- Ga4Mo3Ti3 (Amm2): PET-MAD-S 1.6 (machine-learned potential) volume 15.5 Å³ per atom
- cobalt(II) chromate (Cmcm), +2.4% equibiaxial strain in (010): GGA-PBE (remark: doubtful) volume 11.6 Å³ per atom [experiment: unstrained CoCrO4 (Cmcm): volume 11.92 Å³/atom (diffraction)]
- C2SiTi (P6_3mc): SevenNet-l3i5+D3(BJ) (machine-learned potential) volume 11.7 Å³ per atom
- La438 (I4/mmm), +1% equibiaxial strain in (001): CHGNet 0.3.0 (machine-learned potential) volume 14.0 Å³ per atom [experiment: unstrained La4Ni3O8 (I4/mmm): volume 13.72 Å³/atom (diffraction)]